Calculated properties

silicon dioxide in P21/c, under biaxial strain of -0.75% in the (100) plane by PBEsol -> V/N 16.2 Å³/atom [experiment: unstrained SiO2 (P3221): volume 12.55 Å³/atom (diffraction)]